DFT results

formula & space group & system & functional & remark & result & measured \\
\hline
4H-SiC & P63mc & neutral Ag interstitial, 72-atom cell, from the pure elements & PBEsol & - & defect formation energy 10.1 eV & - \\
Zr2CoGa & No. 11 & (010) surface plane, 5.6 Å film & LDA & doubtful: it includes the strain energy of another functional's geometry & surface energy 2.2 J/m2 & - \\
TiRu5Si4 & No. 123 & (101) surface plane, 11.5 Å film & LDA & doubtful: it includes the strain energy of another functional's geometry & surface energy 3.1 J/m2 & - \\
ScIrCoIn & No. 216 & (110) surface plane, 4.4 Å film & r2SCAN+SOC & - & workfunction 3.7 eV & - \\
Ge3C2 & No. 119 & - & HSE06 & - & electronic DOS in a window of about ±0.4 eV centered on the Fermi energy 0.045 states/eV per atom & - \\
Al6AsSb5 & No. 5 & (100) surface plane, 12.9 Å film & HSE06 & - & theoretical minimum vertical band gap 1.281 eV & - \\
Ag5Zn2Ga4 & C2/m & (100) surface, 9.2 Å film & SevenNet-l3i5 (machine-learned potential) & - & surface energy 0.7 J/m2 & - \\
Rh7Pd & No. 225 & Au-for-Pd substitution, 1 in 4 & PBEsol & - & substitutional energy 0.5 eV & - \\
MgGeO3 & No. 11 & - & rev-vdW-DF2 & - & ΔEf -2.3 eV per atom & MgGeO3 (phase not stated): formation enthalpy -1208.3 kJ/mol (298 K) \\
InGa3Te3Se & No. 156 & Hg-for-Ga substitution (site 1 of 3), 1 in 12 & HSE06+D3(BJ) & doubtful: it includes the strain energy of another functional's geometry & substitutional energy 1.2 eV & - \\
TiMo3 & No. 65 & - & vdW-DF3-opt2 & doubtful: the average over energy may be far from the value at the Fermi level itself, and can even change the other way & electronic DOS in a window of about ±0.4 eV centered on the Fermi energy 0.873 states/eV per atom & - \\
Ti4Rh4AsP3 & P-43m & - & PBEsol & - & transverse wave speed cT in a polycrystalline solid 3.051 km/s; ΘD (elastic) 408.2 K; reciprocal of the direction-averaged inverse hole effective mass 0.599 m_0 & - \\
CdS & No. 160 & (11-20) surface plane, 6.2 Å film & r2SCAN & - & electron affinity (EA) 3.9 eV & CdS (P63mc): electron affinity 4.8 eV (single crystal, photoemission) \\
RuCo2Ni2 & C2/m & (100) surface, 10.8 Å film & SevenNet-l3i5 (machine-learned potential) & - & surface energy 2.3 J/m2 & - \\
Pd3Te4 & No. 141 & - & PBEsol & - & electronic DOS in a window of about ±0.4 eV centered on the Fermi energy 0.544 states/eV per atom & - \\
Fe2Co3Ni2 & - & film, in (100) orientation,, about 8 Å thick (on the ordered crystal's own axes) & PBEsol & - & lattice parameter along the a axis 3.504 angstrom; b-axis lattice constant 5.529 angstrom; mean nearest-neighbor separation 2.384 angstrom; vertical distance between the top and bottom atoms 6.842 angstrom & - \\
TlMnSbI6 & No. 149 & (11-20) surface plane, 3.8 Å film & r2SCAN & - & largest on-site spin moment 4.536 Bohr magnetons & - \\
MnAlTe4 & No. 10 & two-dimensional crystal, 1 layer & r2SCAN+rVV10 & - & cleaving energy 0.4 J/m2 & - \\
CoTeBr & No. 59 & two-dimensional crystal, 1 layer & LDA & - & net spin moment 0.0 μB/atom & - \\
NaCaP & No. 216 & - & PBEsol & doubtful & reciprocal of the direction-averaged inverse hole effective mass 3.344 m_0 & - \\
V2Ni13 & P-1 & (001) surface, 12.3 Å film & PET-OMat-S (machine-learned potential) & - & surface energy 2.5 J/m2 & - \\
ScTiIrCo & No. 216 & W-for-Ti substitution, 1 in 8 & PBEsol & - & substitutional energy 2.0 eV & - \\
ordered Ta0.25Nb0.75P & No. 1 & neutral P vacancy defect (site 3 of 5), 32-atom cell, from the pure elements & r2SCAN+SOC & doubtful: it includes the strain energy of another functional's geometry & defect formation energy 4.4 eV & - \\
Y4CoPd & No. 15 & - & MACE-MPA-0 (machine-learned potential) & - & atomic volume 25 Å³ per atom & - \\